Simulation summary

Within PBEsol, orthorhombic LiMgInO3 [Imm2, orthorhombic] is found to have a lowest optical phonon at the zone centre (negative if imaginary) of 171.4 cm⁻¹, a mean electronic relative permittivity of 3.977 and a long-wavelength refractive index (mean over directions) of 1.994.

orthorhombic MgNi5 [Cmmm, orthorhombic] was studied in LDA (remark: doubtful: it includes the strain energy of another functional's geometry), where its energy of formation equals 0.00 eV per atom.

Within PET-OMat-S (machine-learned potential), Ag2Cd2In2TeSe5 [P1] is found to have an energy of formation of -0.45 eV per atom.

Within HSE06, tetragonal Pt2Pd3 [I4/mmm, tetragonal] (biaxially strained by +1% in the (110) plane) (remark: without LO-TO splitting) is found to have a top optical phonon of 200 cm⁻¹.

Within PET-OMat-S (machine-learned potential), tetragonal GeSi5 [I-4m2, tetragonal] (pressurized to 2 GPa) is found to have a volume of 20.4 Å³ per atom.

rhombohedral Ba2PdSe [R-3m, rhombohedral] was studied in MACE-MPA-0 (machine-learned potential), where its bulk modulus equals 32 GPa.

monoclinic ordered Na0.5Li0.5AuPbTe2 [P2, monoclinic] (-2% uniaxial strain parallel to [100]) was studied in r2SCAN, where its lowest optical phonon at the zone centre (negative if imaginary) equals 18.49 cm⁻¹.

Within HSE06, RbGdIn2I6 [R3] is found to have an elastic constant C33 of 10.37 GPa, an elastic constant C44 of 3.83 GPa, a largest spin moment on one atom of 7.052 μB, a Poisson's ratio (Hill average) of 0.388, a longitudinal speed of sound in a polycrystal of 1.747 km/s and a transverse speed of sound in a polycrystal of 0.746 km/s.

Within r2SCAN, scheelite-type strontium molybdate [I4_1/a, tetragonal] (remark: without LO-TO splitting) is found to have a top optical phonon of 902 cm⁻¹. Measurements on it find a highest zone-centre phonon of 888 cm⁻¹ (spontaneous Raman).

trigonal NbMoSeTe3 [P3m1, trigonal] was studied in optB88-vdW (remark: doubtful: a missing or small moment may come from starting with too little spin, or none), where its net moment equals 0.01 μB per atom.

Within PET-OMat-S (machine-learned potential), tetragonal Ag2InBS4 [I-4, tetragonal] is found to have a volume of 20.6 Å³ per atom.

Within r2SCAN, monoclinic Ca2MgN2 [C2/m, monoclinic] is found to have a density of 2.534 g/cm³, a mean distance to the nearest neighbour of 2.169 Å, a lattice constant a of 11.36 Å, a lattice constant b of 4.867 Å, a lattice constant c of 7.267 Å and a β of the conventional cell of 120.2 °.